Simulation summary

C14 TiMn2 by PBEsol => formation energy per atom -0.3 eV atom⁻¹; vs experimental value: formation enthalpy = -86.75 kJ/mol (298 K, drop calorimetry)